Calculations on InAlO3 (R3c, no. 161) (biaxially strained by -1.5% in the (0001) plane) with SCAN+rVV10 yield an electron band mass of 0.32 m_e. Calculations on Y2ScBiS6 (C2/m, no. 12) with DFT (r2SCAN) yield an electron band mass of 0.38 m_e. Calculations on wurtzite ZnSe (-0.75% strain applied along the [1-100] axis) with DFT-PBEsol yield an electron band mass of 0.10 m_e. When unstrained ZnSe (F-43m) is measured, the electron mass is 0.13 m_e. Calculations on WSnO4 (Pnna) (+1.2% shear strain between [010] and [001]) with DFT-PBEsol yield an electron band mass of 1.65 m_e. With DFT (LDA), we obtain for CsSrCO3F (P-6m2, no. 187) (biaxially strained by -2% in the (11-20) plane) an electron band mass of 0.49 m_e. Calculations on ZrSn3SSe7 (P3m1, no. 156) with MVS yield an electron band mass of 0.53 m_e. With DFT (r2SCAN), we obtain for PbTl2MoWO8 (R3m) an electron band mass of 2.26 m_e. Calculations on CsSbTe2 (R3m) with hybrid DFT (HSE06) yield an electron band mass of 0.16 m_e. With DFT-PBEsol, we obtain for Li3PSe4 (I-42m, no. 121) an electron band mass of 1.03 m_e. With DFT (LDA), we obtain for Hf3TiS8 (R-3m, no. 166) (remark: doubtful: the gap is so narrow that the bands may be inverted) an electron band mass of 0.43 m_e. Calculations on Hf3ZrO8 (P-4m2, no. 115) (biaxially strained by -3% in the (001) plane) with DFT (r2SCAN) yield an electron band mass of 1.21 m_e. Calculations on C18H4I4N4S4 (P-1) (at 6 GPa) with MS1 (remark: doubtful) yield an electron band mass of 0.80 m_e. With DFT (LDA), we obtain for Ga2Se2Te (I41md, no. 109) an electron band mass of 0.33 m_e. Calculations on Mg2YSbO6 (R3) with TASK yield an electron band mass of 0.62 m_e. Calculations on Fr4AgBr3 (Cmmm, no. 65) with TASK (remark: doubtful) yield an electron band mass of 0.67 m_e. With optB88-vdW, we obtain for Pb2I3Br (P-3m1) an electron band mass of 0.51 m_e. Calculations on BaZnS2O8 (P-3, no. 147) with hybrid DFT (HSE06) yield an electron band mass of 0.51 m_e. With HISS, we obtain for ZnHgSi2P4 (I-4, no. 82) (remark: doubtful) an electron band mass of 0.36 m_e. With hybrid DFT (HSE06), we obtain for LiSr2AuO4 (P4/mmm, no. 123) (biaxially strained by -2% in the (001) plane) an electron band mass of 0.35 m_e. Calculations on K2CaPbI6 (Fm-3m, no. 225) with MGGAC yield an electron band mass of 0.41 m_e. With DFT (r2SCAN), we obtain for HgB2GeO6 (R-3, no. 148) (-2.25% (11-20) biaxial strain, out-of-plane dimension fixed) an electron band mass of 0.50 m_e. Calculations on tetragonal CaTiO3 (-0.75% strain applied along the [001] axis) with mTASK (remark: doubtful) yield an electron band mass of 0.82 m_e. With r2SCAN+rVV10, we obtain for PbMn2F6 (P-31m, no. 162) (at the lattice parameters of PbCo2F6) an electron band mass of 0.62 m_e. Calculations on Cd7STe6 (I-4m2) with mBEEF yield an electron band mass of 0.10 m_e. Calculations on Al2Se3S2 (Cm, no. 8) (-2% strain applied along the [010] axis) with MGGAC yield an electron band mass of 0.71 m_e. Calculations on GaAl2As3 (P3m1) (on the lattice of GaAl2P3) with WC yield an electron band mass of 0.30 m_e. Calculations on trirutile ZnTa2O6 with DFT (r2SCAN) (remark: doubtful) yield an electron band mass of 1.44 m_e. With DFT (r2SCAN), we obtain for Rb2SrCdP2 (P-4m2, no. 115) an electron band mass of 0.17 m_e. With DFT-PBEsol, we obtain for InGa4PAs4 (R3m, no. 160) (external pressure of 4 GPa) an electron band mass of 0.05 m_e. With DFT (r2SCAN), we obtain for HgAl4As4S (R3m, no. 160) (at the lattice parameters of HgGa4As4S) an electron band mass of 0.16 m_e. Calculations on Y2Zr2Se7 (C2/m, no. 12) with DFT (r2SCAN) yield an electron band mass of 0.98 m_e. With r2SCAN+D3(BJ), we obtain for LaSeCl (Pmmn) (on the lattice of YSeCl) (remark: doubtful) an electron band mass of 0.91 m_e.